Task: estimate the SevenNet-l3i5 (machine-learned potential) result for Hf2Sn2S7Se (Cm) (+3% uniaxial strain along [001]).
Answer: volume 24.8 Å³/atom

Q: What does PBE+U give for Pb2NiWO6 (lead nickel tungstate) (Fm-3m, No. 225)?
A: The largest spin moment on one atom is 1.810 μB.

Task: estimate the PBE result for rhombohedral bismuth ferrite (+1% axial strain in the [11-20] direction) (remark: not the ground state).
Answer: volume 12.5 Å³/atom
When unstrained BiFeO3 (R3c) is measured, the volume is 12.46 Å³/atom (298 K, diffraction).

Task: estimate the r2SCAN+rVV10 result for BrPW4 (P4mm, No. 99) (with the lattice vectors of W4PI).
Answer: density of states within about 0.2 eV of the Fermi level 0.648 states/eV per atom

Q: What does MACE-MPA-0 (machine-learned potential) give for HgMgO2 (P3m1, No. 156)?
A: The volume is 15.0 Å³/atom.

Task: estimate the r2SCAN+D3(BJ) result for Sn2SSe3 (P-3m1) (+0.5% biaxial strain in the (0001) plane).
Answer: mean electron mass 0.36 m_e

Task: estimate the r2SCAN result for C6MoTa2Zr3 (P3m1, No. 156).
Answer: energy of formation -0.79 eV/atom

Q: What does PET-OMAD-S (machine-learned potential) give for Mg4IBr7 (Cm)?
A: The lowest optical phonon at the zone centre (negative if imaginary) is 43.57 cm⁻¹.